When RbGaSb2 (space group P42/ncm, #138) is calculated with r2SCAN+rVV10, the magnetic moment is 0.00 μB/atom.

We ran GGA-PBE on Cs2KTaS4 (space group I-42m, #121) and found that its computed band gap is 2.63 eV.

We ran GGA-PBE on Hf5Nb2Te4 (space group I4mm, #107) and found that its density is 9.55 g/cm³, its energy above competing phases is 9 meV/atom, its cohesive energy is 5.58 eV/atom and its states at Fermi level is 0.86 per eV per atom.

We ran GGA-PBEsol on U2VO7(PO4) (space group I-4m2, #119) and found that its formation energy is -2.68 eV/atom.

We ran r²SCAN on Be2CoO3 (space group Cmc21, #36) and found that its magnetic moment is 0.00 μB/atom.

We ran HSE06 on Cs2ZnSnO4 (space group I-4, #82) and found that its computed band gap is 3.77 eV.

When Bi2O2Te (space group P-3m1, #164) is calculated with r2SCAN+D4, the volume is 20.9 Å³/atom.

When MgMnP2O7 (space group C2, #5) is calculated with r²SCAN, the volume is 11.0 Å³/atom.

We ran r2SCAN+rVV10 on ordered K2.5Na0.5P (space group P-6m2, #187) and found that its formation energy is -0.37 eV/atom.

We ran GGA-PBEsol on Mn2Hg15S3 (space group P-6m2, #187) and found that its density is 11.99 g/cm³ and its states at Fermi level is 0.29 per eV per atom.

We ran r²SCAN on Na2Al2Sb2O7 (space group P-3, #147) and found that its computed least direct gap is 3.83 eV.

We ran r2SCAN+rVV10 on TaI3Br (space group Cm, #8) and found that its volume is 34.7 Å³/atom.

When LaMoF7 (space group Pmmn, #59) is calculated with r2SCAN+rVV10, the largest atomic moment is 0.96 μB, the magnetisation is 0.00 T and the lead of parallel spins over the best other order is -62.1 meV per magnetic atom.

We ran HSE06 on NaInF4 (space group I41/amd, #141) and found that its computed band gap is 5.96 eV.

When LuSBr (space group P21/c, #14) is calculated with r²SCAN, the magnetic moment is 0.00 μB/atom.

When Sr3SCl4 (space group P63mc, #186) is calculated with r²SCAN, the formation energy is -2.70 eV/atom.

We ran HSE06 on Li2CuN (space group P6/mmm, #191) and found that its computed least direct gap is 1.16 eV, its density is 3.53 g/cm³ and its energy above competing phases is 15 meV/atom.

When Li3MnPS (space group I212121, #24) is calculated with a study of an altermagnet's splitting in HSE06 (with r2SCAN's k-mesh correction) (remark: from a coarse k-mesh), the mean altermagnetic splitting in HSE06 is 0.155 eV.

We ran r²SCAN on SrPtSbF (space group P4/nmm, #129) and found that its computed band gap is 0.00 eV.

When SrTl2In2 (space group I4/mmm, #139) is calculated with r²SCAN, the volume is 30.8 Å³/atom.

We ran r²SCAN on TiH (space group P63/mmc, #194) and found that its formation energy is -0.31 eV/atom.

We ran TASK on AgInSnS4 (space group I-4, #82) and found that its computed excess of the least direct gap over the band gap in TASK is 0.00 eV.

We ran GGA-PBE on Y2Mo3O12 (space group R32, #155) and found that its volume is 22.1 Å³/atom. In the lab, Y2Mo3O12 (P-421m) shows a volume of 16.54 Å³/atom (293 K, diffraction).

When Ba2Be3O5 (space group P321) is calculated with r²SCAN, the energy above competing phases is 15 meV/atom.

When Y2Zr4CN2 (space group P-3m1) is calculated with rev-vdW-DF2, the volume is 17.8 Å³/atom.

We ran r2SCAN+rVV10 on Rb2PuCl5 (space group Pnma, #62) and found that its density is 4.24 g/cm³, its energy above competing phases is -70 meV/atom and its cohesive energy is 3.96 eV/atom.

When Sr4Fe4O11 (space group P4/mmm, #123) is calculated with r2SCAN+U, the largest atomic moment is 3.80 μB, the magnetisation is 0.00 T and the lead of parallel spins over the best other order is -128.3 meV per magnetic atom. Experiment gives Sr4Fe4O11 (Cmmm) an ordered moment of 3.55 μB (for Fe, the largest, as the other Fe site stays paramagnetic).

When PCl5 (space group Cmm2, #35) is calculated with r2SCAN+D4, the magnetic moment is 0.00 μB/atom.

When hexagonal Bi2Ge2Te5 (space group P-3m1) is calculated with HSE06, the computed least direct gap is 1.05 eV.

When CrVO4 (space group Cc, #9) is calculated with r2SCAN+U, the largest atomic moment is 2.34 μB, the magnetisation is 0.58 T and the lead of parallel spins over the best other order is 8 meV per magnetic atom. Measurements on CrVO4 (Cmcm) find an ordered moment of 2.1 μB (for Cr, 4.2 K).

We ran r²SCAN on Ba3FeRu2O9 (space group P63/mmc) and found that its largest atomic moment is 3.77 μB, its magnetisation is 0.00 T, its size of the spin polarisation at Fermi level is 0.0 % and its lead of parallel spins over the best other order is -15 meV per magnetic atom.

We ran GGA-PBE on hexagonal Gd2O3 and found that its magnetic moment is 0.00 μB/atom.